Q: What does r2SCAN give for wurtzite AlSb in No. 186 ((0001) biaxial strain, ε = +0.75%)?
A: The lattice parameter a is 4.392 Å, the c lattice constant is 7.160 Å, the mass density is 4.130 g/cm^3, the avg. NN distance rNN is 2.688 Å, the minimum first-shell coordination distance d_min of Sb is 2.688 Å and the longest Sb–neighbour distance in the first coordination sphere is 2.688 Å.
In experiments on unstrained AlSb (F-43m), the density is 4.26 g/cm³ (300 K).

Q: What does r2SCAN give for PNO in No. 145?
A: The lattice parameter a is 4.706 Å, the c lattice constant is 5.219 Å, the mass density is 3.035 g/cm^3 and the avg. NN distance rNN is 1.563 Å.

Q: What does r2SCAN give for AlCu2Ti in No. 10?
A: The lattice parameter a is 4.687 Å, the b lattice parameter is 2.607 Å, the c lattice constant is 4.943 Å, the mass density is 6.016 g/cm^3, the avg. NN distance rNN is 2.607 Å and the lattice parameter β (conventional cell) is 112.6 deg.

Q: What does HSE06 give for SiC in No. 156 ((11-20) biaxial strain, ε = +3%)?
A: The lattice parameter a is 3.137 Å, the c lattice constant is 12.95 Å, the mass density is 3.076 g/cm^3, the avg. NN distance rNN is 1.900 Å, the minimum first-shell coordination distance d_min of C is 1.899 Å and the longest C–neighbour distance in the first coordination sphere is 1.941 Å.
In the lab, unstrained SiC (2H wurtzite, P63mc) shows a density of 3.2 g/cm³ (single crystal, X-ray density, X-ray diffraction).

Q: What does r2SCAN give for NiNb4 in No. 69 (at a pressure of 8 GPa)?
A: The lattice parameter a is 3.371 Å, the b lattice parameter is 4.256 Å, the c lattice constant is 22.04 Å, the mass density is 9.040 g/cm^3, the avg. NN distance rNN is 2.618 Å and the minimum first-shell coordination distance d_min of Ni is 2.554 Å.

Task: estimate the r2SCAN result for BaHfV2O8 in P-3m1.
Answer: lattice parameter a 5.614 Å, c lattice constant 7.292 Å, mass density 4.552 g/cm^3, avg. NN distance rNN 1.819 Å, minimum first-shell coordination distance d_min of Ba 2.838 Å and longest Ba–neighbour distance in the first coordination sphere 2.838 Å

Task: estimate the r2SCAN+rVV10 result for ordered Zr0.5Ti0.5Se2 in No. 12.
Answer: lattice parameter a 13.79 Å, b lattice parameter 3.675 Å, c lattice constant 6.368 Å, mass density 5.269 g/cm^3, avg. NN distance rNN 2.592 Å and lattice parameter β (conventional cell) 117.3 deg

Task: estimate the r2SCAN+rVV10 result for Hf3Se2 in No. 139.
Answer: lattice parameter a 3.538 Å, c lattice constant 16.86 Å, mass density 10.91 g/cm^3 and avg. NN distance rNN 2.740 Å

Task: estimate the r2SCAN result for VPt3 in Pm-3m.
Answer: lattice parameter a 3.898 Å, mass density 17.84 g/cm^3, avg. NN distance rNN 2.756 Å, minimum first-shell coordination distance d_min of V 2.756 Å and longest V–neighbour distance in the first coordination sphere 2.756 Å
Experiment gives it a = 3.879 Å (diffraction).

Q: What does r2SCAN give for Cu2SrO2 in No. 141 (ε_[110] = +1.6%, uniaxial)?
A: The lattice parameter a is 5.486 Å, the c lattice constant is 9.760 Å, the mass density is 5.579 g/cm^3, the avg. NN distance rNN is 1.955 Å, the minimum first-shell coordination distance d_min of O is 1.832 Å and the longest O–neighbour distance in the first coordination sphere is 1.832 Å.
When unstrained Cu2SrO2 (I41/amd) is measured, a = 5.48 Å (single crystal, X-ray diffraction) and the density is 5.54 g/cm³ (single crystal, X-ray density, X-ray diffraction).

Task: estimate the r2SCAN result for Ga3Zr5HfN3 in No. 8.
Answer: lattice parameter a 5.612 Å, b lattice parameter 9.720 Å, c lattice constant 7.295 Å, mass density 7.649 g/cm^3, avg. NN distance rNN 2.413 Å and lattice parameter β (conventional cell) 104.9 deg

Task: estimate the r2SCAN result for Ga2AuAgZr8 in No. 89 (remark: doubtful: the k-mesh, or the interpolation on it, may be too coarse).
Answer: lattice parameter a 6.835 Å, c lattice constant 5.342 Å, average bond length from Ag to its 2 closest atoms 2.671 Å and average bond length from Au to its 2 closest atoms 2.671 Å

Task: estimate the PBEsol result for alpha-Co in No. 194 (ε_[1-100] = +2%, uniaxial).
Answer: lattice parameter a 2.490 Å, c lattice constant 3.953 Å, mass density 9.348 g/cm^3, avg. NN distance rNN 2.435 Å, minimum first-shell coordination distance d_min of Co 2.435 Å and longest Co–neighbour distance in the first coordination sphere 2.490 Å
Experiment gives unstrained Co (hcp, P63/mmc) a = 2.5, c = 4.06 Å. Experiment gives unstrained Co (α, hexagonal, P63/mmc) a density of 8.9 g/cm³.

Task: estimate the r2SCAN result for zinc-blende BeSe in F-43m.
Answer: lattice parameter a 5.167 Å, mass density 4.236 g/cm^3, avg. NN distance rNN 2.237 Å, minimum first-shell coordination distance d_min of Se 2.237 Å and longest Se–neighbour distance in the first coordination sphere 2.237 Å
In the lab, it shows a = 5.14 Å (cF8) and a density of 4.315 g/cm³ (sphalerite).

Q: What does r2SCAN give for In2Ni3Se2 in No. 166 ((11-20) biaxial strain, ε = -2.25%)?
A: The lattice parameter a is 5.359 Å, the c lattice constant is 13.84 Å, the mass density is 7.980 g/cm^3, the avg. NN distance rNN is 2.387 Å, the minimum first-shell coordination distance d_min of Ni is 2.246 Å and the longest Ni–neighbour distance in the first coordination sphere is 2.261 Å.
As measured, unstrained In2Ni3Se2 (R-3m) has a = 5.414, c = 14.202 Å (293 K, X-ray diffraction).

Q: What does r2SCAN give for BaTa2O6 in P-31m?
A: The lattice parameter a is 5.361 Å, the c lattice constant is 5.674 Å, the mass density is 6.999 g/cm^3, the avg. NN distance rNN is 2.074 Å, the minimum first-shell coordination distance d_min of Ta is 1.992 Å and the longest Ta–neighbour distance in the first coordination sphere is 1.992 Å.
In experiments on BaTa2O6 (hexagonal, P6/mmm), the density is 7.65 g/cm³ (experimental density).

Task: estimate the r2SCAN result for Ru4NbTi3 in No. 47.
Answer: lattice parameter a 3.091 Å, b lattice parameter 4.374 Å, c lattice constant 8.734 Å, mass density 9.010 g/cm^3 and avg. NN distance rNN 2.655 Å

Task: estimate the HSE06+D3 result for SnH4 in No. 15 (at a pressure of 1 GPa).
Answer: lattice parameter a 8.623 Å, b lattice parameter 4.326 Å, c lattice constant 8.587 Å, mass density 2.972 g/cm^3, avg. NN distance rNN 1.702 Å and minimum first-shell coordination distance d_min of H 1.702 Å
Experimentally, SnH4 (C2/c) has a = 8.874, b = 4.547, c = 8.757 Å (5 K, neutron powder diffraction, on the paper's own axes).

Q: What does r2SCAN give for ordered Nb0.5Ta0.5SiC2 in No. 156?
A: The lattice parameter a is 3.219 Å, the c lattice constant is 10.97 Å, the mass density is 6.375 g/cm^3, the avg. NN distance rNN is 1.960 Å, the minimum first-shell coordination distance d_min of Nb is 2.043 Å and the longest Nb–neighbour distance in the first coordination sphere is 2.209 Å.

Task: estimate the r2SCAN result for HgSnSrO2Cl2 in No. 8.
Answer: lattice parameter a 11.82 Å, b lattice parameter 3.842 Å, c lattice constant 7.874 Å, mass density 5.609 g/cm^3, avg. NN distance rNN 2.393 Å and lattice parameter β (conventional cell) 122.4 deg

Q: What does r2SCAN give for ordered AgInSe1.5S0.5 in No. 6 (ε_[010] = +1%, uniaxial)?
A: The lattice parameter a is 5.919 Å, the b lattice parameter is 4.348 Å, the c lattice constant is 8.564 Å, the mass density is 5.383 g/cm^3, the avg. NN distance rNN is 2.511 Å and the minimum first-shell coordination distance d_min of S is 2.398 Å.

Task: estimate the r2SCAN result for SnPb2Se2Te in No. 164.
Answer: lattice parameter a 4.415 Å, c lattice constant 10.81 Å, mass density 7.447 g/cm^3, avg. NN distance rNN 3.092 Å, minimum first-shell coordination distance d_min of Te 3.232 Å and longest Te–neighbour distance in the first coordination sphere 3.232 Å

Q: What does HSE06 give for AlSc6N7 in No. 71 ((001) biaxial strain, ε = -1.6%)?
A: The lattice parameter a is 3.077 Å, the b lattice parameter is 4.389 Å, the c lattice constant is 22.05 Å, the mass density is 4.404 g/cm^3, the avg. NN distance rNN is 2.169 Å and the minimum first-shell coordination distance d_min of N is 2.110 Å.

Q: What does r2SCAN give for CoNiSn4 in R-3m?
A: The lattice parameter a is 4.361 Å, the c lattice constant is 21.42 Å, the mass density is 8.366 g/cm^3 and the avg. NN distance rNN is 2.657 Å.